DFT results

compound & space group & case & lab value & theory & remark & result \\
\hline
SnSe & - & sheet & - & PET-OMat-S (machine-learned potential) & - & lowest optical phonon at the zone centre (negative if imaginary) 44.57 cm⁻¹ \\
Nb2Cr2CN & P4mm & - & - & SCAN & - & density of states within about 0.2 eV of the Fermi level 0.401 states/eV per atom \\
Sb₂Te₃ & - & sheet & - & r2SCAN+D3(BJ) & - & electron affinity 4.10 eV \\
rocksalt CdSe & - & - & - & DFT (LDA) & doubtful & density of states within about 0.4 eV of the Fermi level 0.217 states/eV per atom \\
E-phase NiTiSi & - & - & volume = 13.19 Å³/atom (diffraction) & DFT (LDA) & - & volume 12.4 Å³ per atom \\
SnTiSr₂O₆ & I4/m, tetragonal & under 2 GPa & - & rigid-ion Morse (force field) & - & volume 12.6 Å³ per atom \\
Ru₄Ge₃C & R3, rhombohedral & - & - & PET-MAD-S 1.6+D3(BJ) (machine-learned potential) & - & shear modulus (Hill average) 81.49 GPa; Young's modulus (Hill average) 213.9 GPa; elastic constant C11 328.0 GPa; elastic constant C12 141.6 GPa; elastic constant C13 95.56 GPa; elastic constant C33 386.1 GPa \\
ordered Ga₀.₅Al₁.₅O₃ & Cm, monoclinic & applied [100]–[010] shear of +3.6% & - & DFT-PBEsol & - & hole mass (harmonic mean over directions) 4.059 m_e; energy relative to the unstrained cell 4.445 meV/atom; shear stress 4.087 GPa \\
Ni₃La₂Gd₂O₁₀ & I4/mmm, tetragonal & - & - & PBE+U & - & net moment 1.06 μB per atom \\
Cr₃Ti₃C₂N₄ & P3m1, trigonal & - & - & TPSS & doubtful & density of states within about 0.4 eV of the Fermi level 0.397 states/eV per atom; largest spin moment on one atom 2.033 μB \\
PtS2 & P-3m1 & +0.8% uniaxial strain along [1-100] & PtS2 (P-3m1): highest zone-centre phonon = 343 cm⁻¹ (film, Raman) & DFT (LDA) & without LO-TO splitting & top optical phonon 354 cm⁻¹ \\
NbZrN₂ & P-6m2, hexagonal & +0.5% equibiaxial strain in (0001) & - & DFT-PBEsol & - & volume 11.1 Å³ per atom \\